compound; space group; system; lab value; functional; remark; volume [A^3/atom]
Zr2PdAuCu2In2; P-4m2; -; -; revTPSS; -; 17.2
Ge2ZnS2Te; P3m1; -; -; DFT (PBEsol); -; 21.2
Ba4Pt2ZnCuSb4; Imm2; -1% uniaxial strain along [001]; -; r2SCAN meta-GGA; -; 30.0
HfNb4; R-3m; -; -; OFR2; -; 18.3
SnB2TiSe6; R-3; -; -; SOGGA; -; 22.4
RbKSr2Sb2; P4mm; -; -; optB88-vdW; -; 44.4
BaMg3O4; Cmmm; -; -; DFT-LDA; -; 12.0
In3Se2S2; C2/m; -; -; DFT-LDA; -; 22.9
RbHS; I4mm; -; -; PET-MAD-S 1.6 (machine-learned potential); -; 28.6
Sc2S; P4/nmm; (100) biaxial strain, ε = +1.5%; -; HISS; -; 20.6
InGa4P3As2; Imm2; -; -; DFT (PBEsol); -; 22.1
HfZrV10; C2/m; (001) biaxial strain, ε = -1.6%; -; DFT (PBEsol); -; 14.2
Pt3Cd2Cu; P-3m1; -; -; DFT (PBEsol); -; 15.6
Ti3Si4C7; R3m; (10-10) biaxial strain, ε = +1%; -; BEEF-vdW; -; 11.8
InAl4P5; R3m; (0001) biaxial strain, ε = -0.5%; -; GFN1-xTB (tight binding); -; 22.3
SrPtPdGa2; I-4m2; -; -; DFT-LDA; -; 18.7
Pb2SSe; C2/m; -; -; HSE12s; -; 27.8
Ti2MoAl; P4/mmm; -; -; MS1; -; 16.1
PbHfO3; R3m; at 10 GPa; PbHfO3 (Pbam) at ambient pressure: volume 13.97 Å³/atom (diffraction); r2SCAN meta-GGA; -; 13.4
Na2YAsO4; P2/m; -; -; DFT (PBEsol); -; 12.9
La6GaFeO2; Fm-3m; -; -; LDA+U; not the ground state; 23.5
YSc2S3; P-3m1; -; -; DFT-LDA; -; 17.7
K2Na2SiO4; C2/m; -; -; PET-OMat-S (machine-learned potential); -; 14.3
CoHgC4N4Se3S; P1; -; -; r²SCANh; -; 21.9